Calculated properties

| Formula | Space group | Case | Method | Result | experiment |
|---|---|---|---|---|---|
| NbZrPb2O6 | Fm-3m | - | PBE | density of states within about 0.2 eV of the Fermi energy 0.380 states/eV per atom | - |
| Sr2BaGe3O9 | P4/mmm | - | rigid-ion Morse (force field) | lowest optical phonon frequency at Γ (imaginary shown as negative) 112.5 1/cm | - |
| barium monoferrite (Fe2BaS4) | - | uniaxially strained by +1% along [100] | LDA | calculated Eg (direct) 0.552 eV | - |
| GaNaOSe | Pmm2 | at 2 GPa | PBE+D4 | density of states within about 0.2 eV of the Fermi energy 0.292 states/eV per atom | - |
| PbFeRu2 | Fm-3m | - | PBEsol | largest atomic spin magnetic moment 3.138 μ_B; νH 0.339; polycrystalline longitudinal elastic wave velocity vl 4.929 km s⁻¹; aggregate shear-wave velocity VS 2.432 km s⁻¹; ΘD (elastic) 328.1 K | - |
| HfSiC2 | P3m1 | - | SevenNet-l3i5 (machine-learned potential) | lowest optical phonon frequency at Γ (imaginary shown as negative) 31.97 1/cm | - |
| Ni9Pt2Pd | Cmmm | - | PET-OMat-S (machine-learned potential) | V/N 12 A^3/atom | - |
| TaNaSeS | P-6m2 | - | LDA | G_Hill 53.08 GPa; isotropic Young's modulus in the Voigt–Reuss–Hill (VRH) scheme 131.4 GPa; elastic tensor component C11 175.0 GPa; elastic tensor component C12 48.17 GPa; elastic tensor component C13 43.87 GPa | - |
| Ge2BiSb3Te8 | Cm | - | rev-vdW-DF2 | enthalpy of formation 0.0 eV per atom | - |
| Al7P2As5 | R3m | under biaxial strain of -1% in the (0001) plane | PBE | V/N 22 A^3/atom | - |
| AgS4I | I4_1/a | - | PET-OMat-S (machine-learned potential) | V/N 30 A^3/atom | - |
| Ruddlesden–Popper V2Sr3O7 | - | - | PBE | density of states within about 0.4 eV of the Fermi energy 0.307 states/eV per atom | - |
| Sc2TaVO8 | I-4 | - | PET-MAD-S 1.6 (machine-learned potential) | V/N 11 A^3/atom | - |
| zinc-blende copper(I) chloride | - | - | r2SCAN | V/N 19 A^3/atom | volume = 19.90 Å³/atom (diffraction) |
| monoclinic zirconia | - | under biaxial strain of +1.5% in the (001) plane | PBE | longest O bond length in the first coordination shell 2.323 angstrom; εzz (z normal to the (001) plane) -1.294 % | - |
| vanadium disilicide | I4/mmm | - | LDA | calculated energy band gap 0.0 eV | VSi2 (P6222): band gap = 0 eV (a metal, no gap) |